vdW-DF2 predicts that rhombohedral InSe (remark: without LO-TO splitting) has a highest optical phonon frequency at Γ of 195 cm⁻¹. In experiments on InSe (R3m), the highest zone-centre phonon is 227 cm⁻¹ (gamma (layered), Raman). DFT (LDA) predicts that ordered Sn0.25Si0.25Ge0.5 in Pmm2 (uniaxial strain ∥ [100]: -1.6%) has an E_strained − E_unstrained of 1.975 meV/atom and a uniaxial stress (+ tensile, − compressive) of -1.676 GPa. DFT (LDA) predicts that Tl2KRbBr2Cl2 in P2/m (remark: doubtful) has a harmonic average of the effective mass of holes over crystal directions of 0.909 m0. DFT (LDA) gives AlGaAsN in R3m (remark: doubtful: it includes the strain energy of another functional's geometry) a ΔH_f of -0.45 eV per atom.